First-principles data

Calculations on β-tin Si (-1.2% uniaxial deformation along [110]) with DFT (PBE) yield an atomic volume of 15.1 Å3/atom. In experiments on unstrained Si (Fd-3m), the volume is 20.02 Å³/atom (diffraction). With MACE-MPA-0 (machine-learned potential), we obtain for Ag5InAsO6 (P312) an atomic volume of 13.9 Å3/atom. Calculations on hexagonal WSi2 (P6222) with DFT (PBEsol) yield an atomic volume of 13.4 Å3/atom. In experiments on WSi2 (I4/mmm), the volume is 13.48 Å³/atom (diffraction). Calculations on CaSrHg2 (Fm-3m) with PBE+rVV10L yield an atomic volume of 29.2 Å3/atom. Calculations on MgZnO2 (Pmc2_1) with DFT (PBE) yield an atomic volume of 12.3 Å3/atom. Calculations on CoNiSi4 (C2/m) (-3% equibiaxial strain in (010)) with GFN1-xTB (tight binding) yield an atomic volume of 13.8 Å3/atom. With GFN1-xTB (tight binding), we obtain for MoW3S8 (Imm2) (-0.8% equibiaxial strain in (001)) an atomic volume of 16.9 Å3/atom. With PET-OMat-S (machine-learned potential), we obtain for fluorite-type CoSi2 (Fm-3m) an atomic volume of 12.8 Å3/atom. In the lab, it shows a volume of 12.87 Å³/atom (diffraction).